Calculated properties

Crystal & Symmetry & Case & measured & Method & Volume [Å^3/atom] \\
\hline
FeCo2 & P-6m2 & - & - & PET-OMat-S (machine-learned potential) & 10 \\
W2Mo2S7Se & No. 156 & -0.5% equibiaxial strain in (0001) & - & GFN1-xTB (tight binding) & 17 \\
TaNbC2 & No. 187 & pressure: 5 GPa, input structure: P-6m2 & - & PET-OMat-S (machine-learned potential) & 13 \\
MoCo2B4 & Immm & -3% biaxial strain in the (010) plane & unstrained MoCo2B4 (Immm): volume = 8.34 Å³/atom (diffraction) & PET-MAD-S 1.6 (machine-learned potential) & 8 \\